Q: What does PBEsol+D3 give for B4InPSb4 in I-4, No. 82?
A: The theoretical energy gap is 0.8 eV.

Q: What does DFT (r2SCAN) give for Al2Cu3 in R-3m, No. 166?
A: The bulk modulus B is 126 GPa.

Q: What does PET-OMAD-S (machine-learned potential) give for PbHg2Se2Te in Immm?
A: The formation energy per atom is -0.2 eV per atom.

Task: estimate the hybrid DFT (HSE06) result for ordered Ga1.5Al0.5NP in Pm, No. 6 (remark: doubtful: it includes the strain energy of another functional's geometry).
Answer: formation energy per atom -0.5 eV per atom

Q: What does PET-OMat-S (machine-learned potential) give for Fe2Ir7Ni2Os in Cmm2, No. 35 (remark: without LO-TO splitting)?
A: The ω_max(Γ) is 249 cm-1.

Task: estimate the DFT (r2SCAN) result for Cu2S4SnZn in Ama2, No. 40 (+2.4% [100] uniaxial strain).
Answer: DOS within ~0.4 eV of EF 0.283 states/eV per atom, E_strain 2.000 meV atom⁻¹ and applied uniaxial stress (σ > 0 for tension) 1.267 GPa

When unstrained Al2Au (Fm-3m) is measured, the volume is 18.00 Å³/atom (diffraction).
Task: estimate the TM result for purple gold (Al2Au) (-1% [110] uniaxial strain).
Answer: volume 18 Å³ per atom

Q: What does DFT-LDA give for ordered PbZr0.5Ti0.5O3 in Pmm2, No. 25 (remark: doubtful: it includes the strain energy of another functional's geometry)?
A: The formation energy per atom is -2.6 eV per atom.

When unstrained RuTa (P4/mmm) is measured, the volume is 15.37 Å³/atom (diffraction).
Q: What does DFT (r2SCAN) give for tetragonal RuTa (-0.75% [001] uniaxial strain)?
A: The volume is 16 Å³ per atom.

Q: What does DFT (r2SCAN) give for RhCo3Al4 in P4/mmm (+0.75% uniaxial strain along [001])?
A: The mean lateral strain ε_lat is -0.201 %.

Q: What does r2SCAN+rVV10 give for AuPd2Te6 in P-31m, No. 162 (-2.4% (0001) biaxial strain)?
A: The E_strain is 11.46 meV atom⁻¹ and the avg. in-plane stress (+ = tension) is -3.097 GPa.

Q: What does DFT (r2SCAN) give for Cu3IrZn8 in Pm-3m, No. 221?
A: The crystal density is 7.957 g/cc, the average nearest-neighbor distance ⟨dNN⟩ is 2.480 Å, the a-axis lattice constant is 5.739 Å and the average nearest-neighbor distance at the 4-coordinate Zn site is 2.485 Å.

Task: estimate the hybrid DFT (HSE06) result for PtRhV4 in F-43m, No. 216 (+3.6% (001) biaxial strain).
Answer: theoretical energy gap 0.0 eV

In experiments on Mg3P2 (Ia-3), the band gap is 1.6 eV (approximate value).
Q: What does SOGGA11 give for Mg3P2 in C2/m, No. 12?
A: The theoretical energy gap is 1.5 eV.

Q: What does rev-vdW-DF2 give for SnZrTiSe6 in Cm?
A: The formation energy per atom is -0.9 eV per atom.

Experimentally, LiCoO2 (R-3m) has a volume of 8.06 Å³/atom (diffraction).
Q: What does mBEEF give for LiCoO2 in P63/mmc?
A: The volume is 8 Å³ per atom.